{"formula": "Ca3AlGa2Si2NbO14", "sg": "C2", "xc": "DFT-PBEsol", "remark": "doubtful", "hole eff. mass (directional harmonic avg.) [mₑ]": 3.413}
{"formula": "YNi4Ge", "sg": "Cmmm", "xc": "HISS", "remark": "without LO-TO splitting", "highest Γ-point phonon frequency [cm-1]": 319}
{"formula": "Hf3Fe2Ni", "sg": "P4/mmm", "case": "+3% uniaxial deformation along [100], cell otherwise fixed", "xc": "MACE-MPA-0 (machine-learned potential)", "remark": "without LO-TO splitting", "highest Γ-point phonon frequency [cm-1]": 187}
{"formula": "Rb2KTlI4", "sg": "P2/m", "xc": "PET-OMat-S (machine-learned potential)", "compression modulus [GPa]": 10}
{"formula": "HgPtCl6", "sg": "C2/m", "case": "+1.5% uniaxial deformation along [001]", "xc": "rVV10", "atomic volume [Å³/atom]": 25.1}
{"formula": "HfTaTi2N4", "sg": "Pmm2", "xc": "PET-MAD-S 1.6 (machine-learned potential)", "GH [GPa]": 193.4, "Young's modulus (Voigt–Reuss–Hill average) [GPa]": 456.7, "ν (Hill average)": 0.180, "polycrystalline P-wave velocity [km s⁻¹]": 6.921, "aggregate shear-wave velocity VS [km s⁻¹]": 4.322, "Debye temperature (elastic) [K]": 652.7}
{"formula": "D022-Mn3Ga", "case": "-1% uniaxial deformation along [001]", "xc": "PBEsol+DMFT", "largest local d moment surviving at long times in the paramagnet [Bohr magnetons]": 2.905, "highest instantaneous on-site magnetic moment of the d electrons [Bohr magnetons]": 3.251}
{"formula": "In4NAs2Bi", "sg": "R3m", "case": "using the In4NAs2Sb cell parameters", "xc": "DFT-r2SCAN", "DOS near EF (about ±0.2 eV) [states/eV per atom]": 0.133}
{"formula": "titanium(IV) oxide(B)", "sg": "C2/m", "case": "-0.5% uniaxial deformation along [010]", "xc": "Buckingham (force field)", "strain energy Es [meV per atom]": 0.282, "σ (uniaxial, tension positive) [GPa]": -1.520}
{"formula": "L12 Ni3Sn", "sg": "Pm-3m", "case": "+3% biaxial strain in the (001) plane", "xc": "DFT-PBEsol", "wavenumber of the lowest-lying optical phonon at the Brillouin zone centre (negative if imaginary) [cm-1]": 123.6}
{"formula": "LaCo2SiAs", "sg": "I4mm", "xc": "r2SCAN+rVV10", "DOS near EF (about ±0.2 eV) [states/eV per atom]": 0.501, "spin polarisation in the vicinity of the Fermi level [%]": -3.95, "maximum local spin moment [Bohr magnetons]": 0.914}
{"formula": "6H-ZnS", "sg": "P63mc", "case": "at 3 GPa", "xc": "DFT-r2SCAN", "atomic volume [Å³/atom]": 18.9, "observed": "ZnS (16-layer polytype, P63mc) at ambient pressure: volume 19.78 Å³/atom (diffraction)"}
{"formula": "HfZrRu2Bi2", "sg": "P-4m2", "case": "using the HfZrRu2Sb2 cell parameters", "xc": "DFT-HSE06", "wavenumber of the lowest-lying optical phonon at the Brillouin zone centre (negative if imaginary) [cm-1]": 76.50}
{"formula": "Sn3Ge3Pb4", "sg": "R3m", "xc": "PET-OMat-S (machine-learned potential)", "compression modulus [GPa]": 34}
{"formula": "GeAs4STe6", "sg": "P-3m1", "xc": "DFT-r2SCAN", "remark": "doubtful: it includes the strain energy of another functional's geometry", "formation energy from the elements [eV/atom]": 0.01}
{"formula": "Ga3AlPAs3", "sg": "Amm2", "xc": "DD-PBE0", "calculated energy gap [eV]": 1.47}
{"formula": "Li4AgI5", "sg": "R3m", "xc": "r2SCAN+D3(BJ)", "average high-frequency dielectric constant": 3.305, "directionally averaged long-wavelength refractive index": 1.818, "double refraction (ne − no)": -0.016}
{"formula": "In4S4TeSe", "sg": "C2/m", "xc": "DFT-PBEsol", "compression modulus [GPa]": 47}
{"formula": "CsRbTlInO4", "sg": "P2/m", "xc": "r2SCAN+D3(BJ)", "atomic volume [Å³/atom]": 16.7}
{"formula": "AgLaCu", "sg": "P4/nmm", "xc": "DFT-PBEsol", "wavenumber of the lowest-lying optical phonon at the Brillouin zone centre (negative if imaginary) [cm-1]": 70.71, "phonon resistivity ρph perpendicular to c at room temperature [uOhm cm]": 52.79, "phonon-limited electrical resistivity ρc at room temperature [uOhm cm]": 100.5, "electron-phonon interaction constant lambda": 1.204, "300 K electron mean free path [nm]": 2.223}
{"formula": "B-type scandium sesquioxide", "sg": "C2/m", "xc": "r2SCAN+D3(BJ)", "average high-frequency dielectric constant": 4.629, "directionally averaged long-wavelength refractive index": 2.151, "observed": "Sc2O3 (Ia-3): electronic permittivity 4 (from n squared), refractive index 1.96 (polycrystal, at 1060 nm)"}
{"formula": "La3P2Se", "sg": "Immm", "case": "on the lattice of La3P2S", "xc": "DFT-r2SCAN", "wavenumber of the lowest-lying optical phonon at the Brillouin zone centre (negative if imaginary) [cm-1]": 93.08}
{"formula": "TaCdI4", "sg": "C2/m", "xc": "optB88-vdW", "remark": "doubtful: the cells may be in different spin or electronic states, so their differences needn't come from the stated change", "atomic volume [Å³/atom]": 35.0}
{"formula": "β-selenious anhydride", "sg": "Pmc2_1", "case": "biaxial ε∥ = +1.6%, (001) plane", "xc": "r2SCAN+D3(BJ)", "wavenumber of the lowest-lying optical phonon at the Brillouin zone centre (negative if imaginary) [cm-1]": 40.79}